Calculated properties

rev-vdW-DF2 predicts that ordered W₀.₅Mo₀.₅Se₂ in Pmmn, #59 has a theoretical band gap of 0.88 eV. When W0.5Mo0.5Se2 (monolayer, P63/mmc) is measured, the optical gap is 1.63 eV (monolayer, 12 K, photoluminescence).
SCAN gives Si substituting for C in a sheet of C (1 in 32) (remark: doubtful) an electron affinity of 4.32 eV.
r²SCAN predicts that a neutral vanadium-on-Hf antisite defect in HfVO₄ in Pmn2₁, #31 (24-atom cell) has a net spin moment of the cell of 4.999 μB and a largest spin moment on one atom of 1.438 μB.
r²SCAN gives Bi substituting for Ge in GeSb2Te4 in R-3m (1 in 4) a density of states within about 0.4 eV of the Fermi level of 0.428 states/eV per atom.
HSE06 predicts that a free-standing 2D crystal of InGaSeTe in R3m, #160 (2 layers) (remark: doubtful) has an electron affinity of 4.23 eV.
PBE0@PBE gives the (001) surface of alpha-cristobalite GeO2 in P41212 (5.4 Å film) a theoretical band gap of 4.81 eV. Experimentally, bulk GeO2 (rutile, P42/mnm) has a band gap of 4.68 eV (10 K, optical absorption).
SevenNet-0 (machine-learned potential) predicts that Zn substituting for In in ScInGa2O6 in R3 (1 in 4) has a substitution energy of 1.42 eV.
r2SCAN+D3(BJ) gives a neutral vacancy on the Se sublattice (site 2 of 4) in WMoS₂Se₂ in P1, #1 (24-atom cell, from the pure elements) a defect formation energy of 3.09 eV.
LDA gives an antimony arsenide(112̄0) slab in R3m, #160 (10.1 Å film) an ionization potential of 4.74 eV.
PBE predicts that Sb on the S site (next to 3 Re) in VReS₄ in P6̄m2, #187 (6.25% Sb) has a density of states within about 0.4 eV of the Fermi level of 0.584 states/eV per atom.
PBEsol gives Cu5Zn2 in C2/m a volume of 11.9 Å³ per atom.
HSE06 predicts that O substituting for N (site 1 of 8) in Ge2SiN4 in Pm (1 in 16) has a theoretical widest gap near the Fermi level of 2.705 eV, a theoretical gap between filled and empty levels of 0.783 eV, a net spin moment of the cell of 0.981 μB and a largest spin moment on one atom of 0.302 μB.
PBE predicts that Sb3As5 in R3m has a density of 5.906 g/cm³, a mean distance to the nearest neighbour of 2.652 Å, a lattice constant a of 8.067 Å, a lattice constant c of 11.07 Å, a mean distance from Sb to its 3 nearest neighbours of 2.754 Å and a mean distance from As to its 3 nearest neighbours of 2.680 Å.
rev-vdW-DF2 gives a free-standing 2D crystal of Sn₅GeS₃Se₃ (remark: doubtful) an ionization potential of 4.58 eV.
r²SCAN predicts that a tetragonal Bi₂Pd(100) slab (6.7 Å film) has a work function of 4.23 eV.
PBE gives an ordered Mg₀.₅Zn₀.₅O(112̄0) slab in P3m1, #156 (9.8 Å film) an electron affinity of 3.25 eV.
HSEsol predicts that Ag on the Pb site (site 2 of 2) in Pb₃ZrTi₂O₉ in Pmm2, #25 (1 in 6) (remark: doubtful) has a theoretical widest gap near the Fermi level of 1.712 eV.
PBEsol gives a PtCdAl₄(112̄0) slab in R3̄m, #166 (4.3 Å film) a work function of 4.24 eV.
r²SCAN predicts that an AgAl₅(100) slab in C2/m, #12 (21.0 Å film) (remark: doubtful) has a density of states within about 0.2 eV of the Fermi level of 0.361 states/eV per atom.
r²SCAN predicts that Ba₂SrHf₂TiO₉ in Cmmm, #65 has a density of 7.386 g/cm³, a mean distance to the nearest neighbour of 2.173 Å, a lattice constant a of 5.772 Å, a lattice constant b of 17.30 Å, a lattice constant c of 4.102 Å and a mean distance from Ti to its 6 nearest neighbours of 1.995 Å.
LDA predicts that neutral Li in an interstitial position in InGa₂AlS₆ in R3, #146 (30-atom cell, from the pure elements) has a defect formation energy of -1.14 eV.
PBEsol+D3 predicts that BiSbSe₃ in R3m, #160 (remark: without LO-TO splitting) has a top optical phonon of 200 cm⁻¹.
PBE predicts that a neutral Ta-on-Sb antisite defect (site 1 of 2) in Ta₃Mn₃Sb₂ in Pmm2, #25 (32-atom cell) has a density of states within about 0.4 eV of the Fermi level of 0.842 states/eV per atom, a spin polarisation near the Fermi level of 10.03 %, a net spin moment of the cell of 20.73 μB and a largest spin moment on one atom of 2.485 μB.
PBE predicts that Ga2AlN3 in Imm2 has a volume of 11.4 Å³ per atom.
PBE gives a TiNbRu₂(110) slab in P4/mmm, #123 (4.3 Å film) (remark: doubtful: it includes the strain energy of another functional's geometry) a surface energy of 2.24 J/m².
PBE+U predicts that a rutile titanium dioxide(101) slab in P4₂/mnm, #136 (9.9 Å film) has an electron affinity of 4.00 eV. In the lab, TiO2 (rutile, P42/mnm) shows an electron affinity of 3.9 eV (approximate).
PBE gives a ZnIn₂(101) slab in I4/mcm, #140 (8.6 Å film) a surface energy of 0.44 J/m².
PBEsol predicts that a neutral vacancy on the In sublattice in ordered In₀.₅Al₀.₅N in R3̄m, #166 (28-atom cell) (remark: doubtful) has a net spin moment of the cell of 1.084 μB.
MACE-MPA-0 (machine-learned potential) gives C on the N site in In₂NP in P3m1, #156 (1 in 9) a substitution energy of 1.54 eV.
SCAN gives SnSi5 in P3m1 a theoretical smallest direct gap of 0.715 eV.
PBEsol gives GeSiO4 in C2221 a volume of 14.6 Å³ per atom.
PBE gives hcp copper a density of states within about 0.2 eV of the Fermi level of 0.332 states/eV per atom and a mean Fermi velocity of 9.613 10⁵ m/s.